When Cd3HgSn4S4 (Cm, monoclinic) (+1% uniaxial strain along [001]) is calculated with hybrid DFT (HSE06), the cell volume per atom is 26.0 Å³/atom. When SrAgIn2 (R3m, rhombohedral) is calculated with MS0, the cell volume per atom is 28.4 Å³/atom. When MgZn5S4Se2 (P3m1) is calculated with DFT (PBEsol), the cell volume per atom is 20.8 Å³/atom. As measured, unstrained InS (Pnnm) has a volume of 23.29 Å³/atom (diffraction). We ran DFT (PBEsol) on indium monosulfide (Pnnm, orthorhombic) (-1% biaxial strain in the (100) plane) and found that its cell volume per atom is 23.1 Å³/atom. We ran DFT (PBEsol) on SbTe (I4/mmm) and found that its cell volume per atom is 30.5 Å³/atom. We ran EAM (force field) on PtAu (Pmma, orthorhombic) and found that its cell volume per atom is 16.0 Å³/atom. When ordered TaAs0.4P0.6 (P-6m2, hexagonal) is calculated with DFT (PBEsol), the cell volume per atom is 16.1 Å³/atom. When iridium monoboride (Pnma, orthorhombic) is calculated with DFT (r2SCAN) (remark: doubtful), the cell volume per atom is 11.5 Å³/atom. When Hf2AlC MAX phase (P6_3/mmc, hexagonal) is calculated with AM05, the cell volume per atom is 16.2 Å³/atom. When Ti3Ru (Immm, orthorhombic) is calculated with hybrid DFT (HSE06), the cell volume per atom is 15.6 Å³/atom. We ran DFT (r2SCAN) on AgSc2AsSe2 (I-4m2, tetragonal) (+2% uniaxial strain along [100]) and found that its cell volume per atom is 27.8 Å³/atom. We ran PET-MAD-S 1.6 (machine-learned potential) on Ta5W3 (Cmmm, orthorhombic) and found that its cell volume per atom is 17.1 Å³/atom. We ran hybrid DFT (HSE06) on La2PtCu3 (Pmm2, orthorhombic) and found that its cell volume per atom is 21.5 Å³/atom. When CsYIn2Cl6 (R3, rhombohedral) is calculated with hybrid DFT (HSE06), the cell volume per atom is 37.6 Å³/atom. We ran DFT (PBEsol) on BaSrSn (F-43m, cubic) and found that its cell volume per atom is 44.6 Å³/atom. When InGaO2 (R-3m) is calculated with r2SCAN+D3(BJ)-ATM, the cell volume per atom is 12.6 Å³/atom.